Simulation summary

At the PBEsol level, rock-salt indium(III) nitride (Fm-3m) (remark: without LO-TO splitting) shows a maximum zone-center phonon frequency (no LO-TO splitting) of 273 cm⁻¹. Measurements on InN (F-43m) find a highest zone-centre phonon of 457 cm⁻¹ (film, Raman scattering).